Computed values

We ran r2SCAN on C substituting for As (site 2 of 4) in Ge3As4 (P31c) (1 in 16) and found that its substitution energy E<sub>sub</sub> is 2.47 eV.

We ran PBEsol on a neutral S vacancy in Hg4TeS3 (P-43m) (32-atom cell, from the pure elements) and found that its energy of formation is 0.99 eV.

We ran PBE on bcc iron and found that its electronic DOS in a window of about ±0.2 eV centered on the Fermi energy is 0.947 states/eV per atom, its mean Fermi velocity ⟨v<sub>F</sub>⟩ is 4.097 10⁵ m/s, its spin polarization near E<sub>F</sub> is 46.15 % and its largest on-site spin moment is 2.149 Bohr magnetons. Measurements on Fe (Im-3m) find an ordered moment of 2.2 μB (for Fe, polarized neutron diffraction).

When SrZn<sub>2</sub>Sb<sub>2</sub> (strontium zinc antimonide) (P-3m1) is calculated with rSCAN, the computed band-gap energy is 0.00 eV. Measurements on it find a band gap of 0.27 eV (polycrystal, thermal gap from the Seebeck maximum).

We ran HSE06 on lithium gallium oxide(001) surface (I4<sub>1</sub>/amd) (film 8.5 angstroms in thickness) and found that its computed minimum direct energy gap is 3.699 eV. As measured, bulk LiGaO2 (Pna21) has a band gap of 5.6 eV (powder, optical band gap).

We ran PBEsol on rutile ruthenium oxide and found that its electronic DOS in a window of about ±0.4 eV centered on the Fermi energy is 0.638 states/eV per atom, its Drude plasma energy ħω_p averaged over directions is 3.639 eV, its ω<sub>p</sub> (basal plane) is 3.635 eV, its ω<sub>p</sub> ∥ c is 3.648 eV, its bulk resistivity × MFP, directional mean is 11.72 10⁻¹⁶ Ω m² and its ρ<sub>0λ</sub> within the basal plane is 12.05 10⁻¹⁶ Ω m². In experiments on it, the plasma energy is 5.22 eV (Drude term of Drude-Lorentz fit, bulk) and the plasma energy is 3.16 eV (in the basal plane, for light polarised along a, at 10 K and at room temperature, from optical reflectivity, on a single crystal).

We ran r2SCAN on substitutional zinc (Zn<sub>Co</sub>) in hcp cobalt (P6<sub>3</sub>/mmc) (2.78% Zn substitution) and found that its electronic DOS in a window of about ±0.4 eV centered on the Fermi energy is 0.810 states/eV per atom, its spin polarization near E<sub>F</sub> is -65.12 %, its total spin moment per cell is 59.23 Bohr magnetons and its largest on-site spin moment is 1.845 Bohr magnetons.

When germanium substituting for silicon (Ge<sub>Si</sub>) in fluorite-type cobalt disilicide (Fm-3m) (sublattice concentration 1/16) is calculated with PBE, the a is 5.389 angstrom, the average bond length at the dopant site (4 nearest neighbors) is 2.363 angstrom and the ΔV/V (per-atom volumes) is 0.967 %.

We ran CHGNet 0.3.0 (machine-learned potential) on rutile molybdenum dioxide(001) surface (film 6.4 angstroms in thickness) and found that its surface formation energy is 1.02 J/m2.

When MgZnCdO3 (Cm) is calculated with LDA, the volume is 12.7 Å³ per atom.

When Sr<sub>3</sub>CrN<sub>3</sub> (strontium chromium nitride) (P6<sub>3</sub>/m) is calculated with PBE, the volume is 19.8 Å³ per atom.

When tantalum(V) oxide (Cmmm) is calculated with PBEsol, the computed widest DOS gap near the Fermi level E<sub>F</sub> is 2.133 eV and the computed occupied-unoccupied gap is 2.133 eV. Experiment gives Ta2O5 (phase not stated) a band gap of 3.9 eV.

We ran LDA on ZrGeSb(101) surface (P4/nmm) (film 3.5 angstroms in thickness) and found that its work function Φ is 4.49 eV.

When a neutral vacancy on the magnesium sublattice (V<sub>Mg</sub>) (site 4 of 4) in Mg<sub>6</sub>GaSb (magnesium gallium antimonide) (Pmm2) (32-atom supercell, referenced to the pure elements) is calculated with PBE (remark: doubtful: it includes the strain energy of another functional's geometry), the energy of formation is 0.32 eV.

We ran PBE on zinc-blende AlP (F-43m) and found that its volume is 20.9 Å³ per atom.

We ran SevenNet-0 (machine-learned potential) on Ti<sub>2</sub>NbCN<sub>2</sub> (Immm) (remark: without LO-TO splitting) and found that its top zone-centre optical mode is 551 cm^-1.

When the (001) surface of AlCu (C2/m) (21.6 Å film) is calculated with PBE, the work function Φ is 4.41 eV.

When tellurium substituting for iodine (Te<sub>I</sub>) in MoPI (P6<sub>3</sub>mc) (sublattice concentration 1/8) is calculated with r2SCAN+rVV10, the a is 3.392 angstrom, the lattice constant c is 12.64 angstrom, the average bond length at the dopant site (3 nearest neighbors) is 2.732 angstrom and the ΔV/V (per-atom volumes) is -0.113 %.

We ran GFN1-xTB (tight binding) on zinc blende Sn<sub>0.5</sub>Ge<sub>0.5</sub> and found that its shear modulus (VRH average) is 22.64 GPa, its E<sub>VRH</sub> is 60.86 GPa, its single-crystal elastic constant C11 is 86.52 GPa, its single-crystal elastic constant C12 is 54.39 GPa, its single-crystal elastic constant C44 is 28.49 GPa and its Poisson's ratio from the Hill-averaged bulk and shear moduli is 0.344.

We ran PBE+U on N substituting for O in rutile TiO2 (P42/mnm) (1 in 16) and found that its largest on-site spin moment is 0.642 Bohr magnetons.

When bismuth oxysulfide(101) surface (I4/mmm) (film 3.6 angstroms in thickness) is calculated with PBEsol, the ⟨d<sub>NN</sub>⟩ is 2.264 angstrom, the film thickness measured between the outermost atomic centers is 1.994 angstrom and the minimum atomic pair distance r<sub>min</sub> is 2.121 angstrom.

When zinc substituting for gallium (Zn<sub>Ga</sub>) in Ga-Al compound GaAl<sub>2</sub> (P-3m1) (sublattice concentration 1/9) is calculated with PET-MAD-S 1.6 (machine-learned potential), the substitution energy E<sub>sub</sub> is -0.13 eV.

When B20 nickel monosilicide(001) surface (film 4.5 angstroms in thickness) is calculated with PBE, the surface formation energy is 0.93 J/m2.

When the (100) surface of GaAl4P3As2 (Imm2) (5.9 Å film) is calculated with PBE0@PBE, the ionization potential is 6.29 eV.